Formula, Symmetry, Method, Result, experiment
HfZrCdC, "Amm2, #38", SevenNet-0 (machine-learned potential), cell volume per atom 17.8 Å³ per atom, -
UIr2Si2, "I4/mmm, #139", GGA-PBEsol, "DOS within ~0.4 eV of EF 1.374 states/eV per atom; Voigt–Reuss–Hill shear modulus 116.2 GPa; Young's modulus (Voigt–Reuss–Hill average) 294.4 GPa; largest local magnetic moment (spin contribution) 1.607 μB; Poisson's ratio (Hill) 0.266; speed of sound (longitudinal, polycrystalline) 5.078 km/s", "UIr2Si2 (P4/nmm): ordered moment 0.1 μB (for U, neutron diffraction)"